Computed values

Buckingham (force field) predicts that rutile TiO2 (P42/mnm) has a volume of 10.1 Å³/atom. When it is measured, the volume is 10.41 Å³/atom (diffraction).